We ran EDIP (force field) on silicon (Si) (space group C2/m, monoclinic) (at a pressure of 1 GPa) and found that its average volume per atom is 21.1 Å³/atom. Measurements on Si (Fd-3m) at ambient pressure find a volume of 20.02 Å³/atom (300 K, diffraction).
When WMo (space group R3, rhombohedral) is calculated with r²SCAN, the average volume per atom is 16.0 Å³/atom.